Simulation summary

Formula; Symmetry; System; Theory; Remark; Result; experiment
PrPt; Cmcm; -; DFT-r2SCAN; 4f moments left out; net magnetic moment 0.00 μB per atom; -
MgTi₂N; P6₃/mmc; -; DFT-r2SCAN; -; net magnetic moment 0.00 μB per atom; -
LiBaP₃O₉; R3; -; DFT-r2SCAN; -; volume 14.8 Å³ per atom; -
ScRhAs; P6̄2m; -; DFT-r2SCAN; -; volume 16.3 Å³ per atom; -
LaF₃ (lanthanum fluoride); P6₃/mmc; -; DFT-HSE06; -; theoretical band gap 9.48 eV; LaF3 (P-3c1): optical gap 10.1 eV (295 K, synchrotron VUV absorption edge)
Tl₂BiInO₄; P2/c; -; r2SCAN+rVV10; -; net magnetic moment 0.00 μB per atom; -
LiBeAlF₆; P312; -; DFT-r2SCAN; -; volume 8.4 Å³ per atom; -
In₃TaS₄; I4̄3m; -; DFT-r2SCAN; -; volume 27.9 Å³ per atom; -
Ca₂NBr (calcium nitride bromide); R3̄m; -; r2SCAN+rVV10; -; volume 20.1 Å³ per atom; -
PdSnF₈; Imm2; compare: mixture; DFT-PBEsol; -; "volume in PBEsol 13.25 Å³ per atom; formation energy in PBEsol -1.752 eV per atom"; -
Hg₂InGa₃Te₈; C2; -; r2SCAN+rVV10; -; theoretical band gap 1.08 eV; -
BaNb₂V₂O₁₁; R3̄m; -; DFT-HSE06; -; theoretical least direct gap 3.58 eV; -
BaAl₂Si₂; I4/mmm; -; DFT-r2SCAN; -; net magnetic moment 0.00 μB per atom; -
LiSr2FeN2; P42/mnm; -; a study of an altermagnet's splitting in HSE06 (with r2SCAN's k-mesh correction); -; mean altermagnetic splitting in HSE06 0.060 eV; -
AgAsSe2; R-3m; -; DFT-r2SCAN; -; "density 6.59 g/cm³; energy above competing phases 69 meV/atom; cohesive energy 2.78 eV/atom"; -
Ti₆PtGe; F4₁32; -; DFT-r2SCAN; -; volume 15.9 Å³ per atom; -
RbMnF₅; P4/mmm; -; r2SCAN+U; -; "largest atomic moment 2.44 μB; magnetisation 0.00 T; lead of parallel spins over the best other order -8 meV per magnetic atom"; -
Sc2Zr3AgSb3; P63/mcm; -; DFT-PBE; -; "largest atomic moment 0.24 μB; magnetisation 0.00 T; size of the spin polarisation at Fermi level 0.0 %; lead of parallel spins over the best other order -3 meV per magnetic atom"; -
MgPt; Pm3̄m; -; DFT-r2SCAN; -; net magnetic moment 0.00 μB per atom; -
EuBrF (europium fluorobromide); R3̄m; -; DFT-r2SCAN; -; formation energy -3.16 eV per atom; -
Cs₂CuBi; Cmcm; -; r2SCAN+rVV10; -; "density 5.47 g/cm³; energy above competing phases 96 meV/atom; cohesive energy 2.38 eV/atom"; -
BaMg2Ag; Cmcm; -; DFT-PBE; -; "density 4.13 g/cm³; energy above competing phases -23 meV/atom; cohesive energy 2.06 eV/atom; states at Fermi level 0.60 per eV per atom"; -
CsK2Zn3As3; Cm; -; HSEsol; -; "theoretical least direct gap 1.08 eV; density 4.25 g/cm³; energy above competing phases 17 meV/atom"; -
CdZnTe₂; R3m; -; rev-vdW-DF2; -; "density 5.62 g/cm³; energy above competing phases 17 meV/atom"; -